Computed values

fourfold-coordinated vacancy next to Ti and Sc in polar HfO2 at Δμ(O) = −4.5 eV by VASP (HSE06 single points, Freysoldt) -> photoionization energy of the first trapped electron 3.51 eV
AlNi5 (P2/m) by r2SCAN -> V/N 10.9 Å^3/atom
boron subarsenide (B6As) by HSE06+D3 -> calculated bandgap 3.47 eV [experimental value: band gap = 3.47 eV (0 K, photoluminescence at 8-294 K)]
Zr5CuSb3 (P63/mcm), (10-10) surface by r2SCAN -> workfunction 4.11 eV
RaNi12B6 (Cmcm) by r2SCAN -> magnetic moment per atom 0.00 Bohr magnetons per atom
SrBaP2O7 (Cmc21) by PBEsol ΔSCF -> Stokes shift of the Ce³⁺ emission 0.30 eV
CaCo2Al3Si4 (P-3m1) by r2SCAN -> magnetic moment per atom 0.00 Bohr magnetons per atom
bcc molybdenum (110) surface by PBE -> surface energy σ 2.83 J m⁻² [experimental value: Mo (Im-3m): mean surface energy = 1.96 J/m² (solid-vapor, at the melting point)]